Calculated properties

Q: What does SCAN give for ZnTlGaO4 [R3m]?
A: The effective mass of electrons is 0.16 mₑ.

Q: What does BLYP+D3 give for ZnSnSb2 (zinc tin antimonide) [I-42d] (-0.8% uniaxial strain along [001])?
A: The V/N is 33.0 Å^3/atom.

Q: What does DFT-r2SCAN give for omega-columbium?
A: The V/N is 18.3 Å^3/atom.
In experiments on Nb (Im-3m), the volume is 18.56 Å³/atom (diffraction).

Task: estimate the DFT-PBEsol result for ε-Cu3Sn [Pmmn] (-1% uniaxial strain along [001]).
Answer: near-Fermi-level density of states (DOS, window half-width ≈ 0.2 eV) 0.266 states/eV per atom, energy difference ΔE with respect to the unstrained lattice 0.458 meV/atom and uniaxial stress (+ tensile, − compressive) -0.974 GPa

Q: What does DFT-PBEsol give for SiO2 [P6322]?
A: The formation energy per atom is -2.69 eV/atom.
In the lab, SiO2 (cristobalite) shows a formation enthalpy of -909.5 kJ/mol, or -3.142 eV/atom (298 K).

Task: estimate the revPBE result for a freestanding sheet of ZrTe2 (zirconium(IV) telluride).
Answer: near-Fermi-level density of states (DOS, window half-width ≈ 0.2 eV) 0.274 states/eV per atom

Q: What does DFT-PBEsol give for BaMnSb2 [I4/mmm]?
A: The cell parameter a is 4.379 angstrom, the lattice constant c is 24.07 angstrom, the ρ_calc is 6.271 g/cm³, the avg. NN distance r_NN is 2.999 angstrom, the shortest Sb–X distance (X in the first shell) is 2.687 angstrom and the maximum first-shell bond length around antimony is 3.097 angstrom.
Experiment gives it a = 4.53, c = 24.34 Å (diffraction).

Q: What does DFT-PBE give for ordered Sc0.5Al0.5N [C2/m] (+1.6% biaxial strain in the (010) plane, other dimensions held)?
A: The avg. NN distance r_NN is 2.135 angstrom, the shortest N–X distance (X in the first shell) is 2.065 angstrom and the maximum first-shell bond length around nitrogen is 2.320 angstrom.

Task: estimate the HSE06+D3(BJ) result for Al2NP [P3m1] (+0.75% biaxial strain in the (0001) plane).
Answer: calculated energy gap 0.29 eV

Q: What does DFT-PBEsol give for SnBeSe2 [R-3m]?
A: The formation energy per atom is -0.30 eV/atom.

Q: What does DFT (LDA) give for a freestanding sheet of GaTe (gallium monotelluride)?
A: The wavenumber of the lowest-lying optical phonon at the Brillouin zone centre (negative if imaginary) is 46.27 cm⁻¹.

Q: What does DFT-PBEsol give for Hf2CAs [R-3m]?
A: The formation energy per atom is -1.02 eV/atom.

Task: estimate the rev-vdW-DF2 result for MoSSe [P-3m1].
Answer: calculated smallest valence-to-conduction band gap at the same k-point 1.521 eV

Task: estimate the DFT-r2SCAN result for HfVO4 [P-4m2].
Answer: maximum local spin moment 1.078 μB

Q: What does rSCAN give for ordered Zr0.125Hf0.875Si [Pmmm] (at 16 GPa)?
A: The near-Fermi-level density of states (DOS, window half-width ≈ 0.4 eV) is 0.388 states/eV per atom.

Q: What does BLYP give for Ta2VO6 [P42/mnm] (no spin) (remark: doubtful: it includes the strain energy of another functional's geometry)?
A: The relative energy vs. FM start is 773.5 meV per V atom.

Q: What does MACE-MPA-0 (machine-learned potential) give for HfZrNi2Sn2 [R3m]?
A: The V/N is 19.1 Å^3/atom.

Task: estimate the PBE+D3(BJ) result for MgCdZnO3 [P3m1] (+0.5% biaxial strain in the (0001) plane) (remark: doubtful: the gap is so narrow that the bands may be crossed or inverted).
Answer: calculated smallest valence-to-conduction band gap at the same k-point 0.133 eV

Task: estimate the DFT-PBE result for CsCrP2Se7 [C2].
Answer: net magnetization 0.27 μB per atom

Q: What does DFT-PBEsol give for WTiO4 [Cmmm] (+0.75% biaxial strain in the (001) plane)?
A: The V/N is 10.8 Å^3/atom.

Task: estimate the DFT-r2SCAN result for AuPb2Ge2 [Aea2].
Answer: near-Fermi-level density of states (DOS, window half-width ≈ 0.2 eV) 0.426 states/eV per atom

Q: What does SevenNet-0 (machine-learned potential) give for Hf2TiVO8 [P2/m]?
A: The wavenumber of the lowest-lying optical phonon at the Brillouin zone centre (negative if imaginary) is -144.8 cm⁻¹.

Task: estimate the BLYP result for RhCu3 [Cmme] (at 6 GPa).
Answer: V/N 12.9 Å^3/atom

Q: What does GFN1-xTB (tight binding) give for AlB5As6 [P-62m] (remark: without LO-TO splitting)?
A: The highest Γ-point phonon frequency is 889 cm⁻¹.